Computed values

Calculations on Ba4 Cr1 F10 [P-1, no. 2] with r²SCAN+U yield a volume of 17.4 A^3/atom.
With r²SCAN+U, we obtain for NiMn(SeO3)2 [P21/c] a volume of 11.7 A^3/atom.
With HSE06, we obtain for Ag2BrCl [P3m1] a volume of 29.5 A^3/atom.
With r2SCAN, we obtain for Br2 O3 Si2 [I41, no. 80] a volume of 21.9 A^3/atom.
Calculations on Au2 Ba1 Sn1 Te4 [I222, no. 23] with r²SCAN+rVV10 yield a volume of 34.2 A^3/atom.
Calculations on Cs1 Mo2 O11 P2 [P21/c, no. 14] with r²SCAN+U yield a volume of 15.7 A^3/atom. Measurements on Cs1 Mo2 O11 P2 (P21/c) find a volume of 15.27 Å³/atom (diffraction).
With r²SCAN+rVV10, we obtain for InHfSe3 [P-3m1] a volume of 26.8 A^3/atom.
With HSEsol, we obtain for Cs2 Se2 Te1 Ti1 [Cmcm, no. 63] a volume of 35.5 A^3/atom.